Calculated properties

formula & symmetry & case & method & remark & result & experiment \\
\hline
WIr$_{2}$Cu & P4/mmm, #123 & - & PET-MAD-S 1.6 (machine-learned potential) & - & lowest optical phonon at the zone centre (negative if imaginary) 100.8 cm⁻¹ & - \\
gold & - & at 6 GPa & PBE & - & density of states within about 0.2 eV of the Fermi level 0.284 states/eV per atom; mean Fermi velocity 13.43 10⁵ m/s; shear modulus (Hill average) 24.53 GPa; Young's modulus (Hill average) 70.30 GPa; elastic constant C11 192.7 GPa; elastic constant C12 166.0 GPa & Au (Fm-3m) at ambient pressure: shear modulus 27 GPa (polycrystal, pure, annealed); Au (fcc, Fm-3m) at ambient pressure: Young's modulus 78 GPa, C11 192.3 GPa (300 K), C12 157 GPa (single crystal, 298 K) \\
palladium & - & +2.25% (001) biaxial strain & PET-OMat-S (machine-learned potential) & - & volume 15.4 Å³ per atom & unstrained Pd (Fm-3m): volume 14.75 Å³/atom (diffraction) \\
w-boron nitride & P6$_{3}$mc, #186 & - & PBE & - & hole mass (harmonic mean over directions) 0.695 m_e & - \\
TaAl$_{2}$ & P6/mmm, #191 & - & PET-OMAD-S (machine-learned potential) & - & lowest optical phonon at the zone centre (negative if imaginary) 84.99 cm⁻¹ & - \\
ordered Ga$_{0.5}$Al$_{0.5}$Sb & P$\bar{4}$m2, #115 & at 6 GPa & PET-OMAD-S+D3(BJ) (machine-learned potential) & - & volume 25.5 Å³ per atom & - \\
Heusler LiIrGa$_{2}$ & - & at 9 GPa & PET-OMAD-S (machine-learned potential) & without LO-TO splitting & top optical phonon 405 cm⁻¹ & - \\
Ta2VN3 & P-62m & - & r2SCAN & - & energy of formation -1.31 eV per atom & - \\
CuIr & P4/mmm, #123 & - & PBEsol & without LO-TO splitting & top optical phonon 252 cm⁻¹ & - \\
HfWN & P3m1, #156 & - & SevenNet-0 (machine-learned potential) & - & bulk modulus 253 GPa & - \\
SiPt & Pmma, #51 & - & PBEsol & doubtful & mean Fermi velocity 6.320 10⁵ m/s & - \\
PbCdSe$_{2}$ & R$\bar{3}$m, #166 & - & LDA & doubtful: the gap is so narrow that the bands may be crossed or inverted & computed smallest direct gap 0.596 eV & - \\